trigonal Sc$_3$TeS$_2$ (No. 164), at 3 GPa by LDA → D(E) averaged from about 0.4 eV below to about 0.4 eV above E$_F$ 0.578 states/eV per atom
tetragonal MgTaRh$_2$ (No. 123) by PBEsol → ρ$_{calc}$ 11.09 g/cm³, mean NN distance 2.697 angstrom, lattice parameter a 3.057 angstrom, lattice constant c 6.587 angstrom, average of the 14 shortest interatomic distances from the Rh site 2.897 angstrom
MgSc2Se4 (P-42m) by r2SCAN (remark: doubtful) → hole effective mass (harmonic mean over directions) 2.041 m_0
cubic NpSn$_3$ (No. 221), +3% biaxial strain in the (001) plane by HSE06 → D(E) averaged from about 0.4 eV below to about 0.4 eV above E$_F$ 0.518 states/eV per atom, largest atomic spin magnetic moment 3.923 μ_B [expt.: unstrained NpSn3 (AuCu3 type, Pm-3m): ordered moment 0.29 μB (for Np, from Mössbauer effect, not neutrons)]
Sc2Pt11AuIn2 (I4/mmm) by r2SCAN-L → D(E) averaged from about 0.4 eV below to about 0.4 eV above E$_F$ 0.540 states/eV per atom
hexagonal CsLaS$_2$ (No. 194) by HSE06 → electron effective mass m* 0.58 m_0
hexagonal W$_3$VSe$_8$ (No. 187) by HSE06 (remark: doubtful: it includes the strain energy of another functional's geometry) → formation energy from the elements -0.68 eV atom⁻¹
monoclinic HgScAlSe$_2$Te$_2$ (No. 5) by PET-MAD-S 1.6 (machine-learned potential) → volume per atom 31.4 Å³ per atom
rhombohedral TiInF$_6$ (No. 148) by PBEsol (remark: without LO-TO splitting) → ω$_{max}$(Γ) 476 cm-1
tetragonal Rb$_2$PbBr$_2$I$_2$ (No. 139) by AM05 (remark: doubtful: it includes the strain energy of another functional's geometry) → formation energy from the elements -1.32 eV atom⁻¹
Ni2FeTaO6 (R3) by HSE06 (remark: doubtful) → hole effective mass (harmonic mean over directions) 2.382 m_0
alpha-CsPbCl$_3$ by PBEsol → computed direct gap E$_g$,dir 1.744 eV
C4H4GaI3N2 (P-1), +0.8% biaxial strain in the (001) plane by r2SCAN+D3(BJ) → electron effective mass m* 4.98 m_0
Mg4Bi2O (I4/mmm) by r2SCAN → volume per atom 20.2 Å³ per atom
tetragonal CrRu$_8$ (No. 139) by r2SCAN → formation energy from the elements 0.16 eV atom⁻¹
AuCu2InSn4 (P-3m1) by HSE06 → D(E) averaged from about 0.2 eV below to about 0.2 eV above E$_F$ 0.374 states/eV per atom
orthorhombic Sc$_4$SnSe$_3$ (No. 65), -2.25% biaxial strain in the (010) plane, other dimensions held by r2SCAN (remark: doubtful) → strain energy per atom 15.50 meV atom⁻¹
hexagonal Hf$_3$Pt$_2$NiAl$_3$ (No. 189) by PET-OMAD-S (machine-learned potential) → volume per atom 16.5 Å³ per atom
GaTlF6 (R-3) by revTPSS → electron effective mass m* 0.54 m_0
rhombohedral HgSe (No. 160) by PET-MAD-S 1.6 (machine-learned potential) → arithmetic mean of the Voigt and Reuss shear moduli 12.70 GPa, VRH-averaged elastic modulus E 34.90 GPa, stiffness matrix element C11 65.33 GPa, stiffness matrix element C12 40.16 GPa, stiffness matrix element C13 32.87 GPa, stiffness matrix element C33 74.19 GPa [expt.: HgSe (F-43m): shear modulus 14.8 GPa (isotropic average of measured elastic constants)]
monoclinic TaTi$_2$S$_2$Se$_4$ (No. 8) by r2SCAN+rVV10+SOC → D(E) averaged from about 0.2 eV below to about 0.2 eV above E$_F$ 0.422 states/eV per atom
Fe5Si7 (I4mm) by r2SCAN → total magnetic moment per atom 0.44 μ_B/atom
cubic Mg$_4$La$_4$CdAg$_3$In$_4$ (No. 215) by HSE06 → computed band gap E$_g$ 0.00 eV
tetragonal Y$_2$Pt$_2$In (No. 127) by optB88-vdW → volume per atom 22.2 Å³ per atom
monoclinic BiHfO6Sr2 (P21/c, No. 14) by mBEEF (remark: doubtful: it includes the strain energy of another functional's geometry) → formation energy from the elements -2.79 eV atom⁻¹
orthorhombic ordered Sn$_{0.5}$Ge$_{0.5}$Pb$_3$ (No. 25), at 1 GPa by r2SCAN → maximum first-shell bond length around lead 2.966 angstrom, volume strain ε$_V$ -2.742 %
CsCl-type AgLi (No. 221) by r2SCAN → D(E) averaged from about 0.2 eV below to about 0.2 eV above E$_F$ 0.284 states/eV per atom, avg. Fermi velocity v$_F$ 10.60 10⁵ m/s
Mn3Pt (Pm-3n) by LDA (remark: doubtful: it includes the strain energy of another functional's geometry) → formation energy from the elements 0.56 eV atom⁻¹
rhombohedral In$_5$N$_2$PAs$_2$ (No. 160) by PET-MAD-S 1.6 (machine-learned potential) → volume per atom 22.2 Å³ per atom
monoclinic C$_{10}$H$_8$As$_3$O$_6$V (No. 5) by r2SCAN+D3(BJ) → mean first-shell distance at the As site 1.621 angstrom
tetragonal TiW$_4$ (No. 87) by EAM (force field) → bulk modulus B$_0$ 246 GPa
rhombohedral Sc$_8$AsP$_3$Te$_4$ (No. 166) by vdW-DF-cx → D(E) averaged from about 0.4 eV below to about 0.4 eV above E$_F$ 0.445 states/eV per atom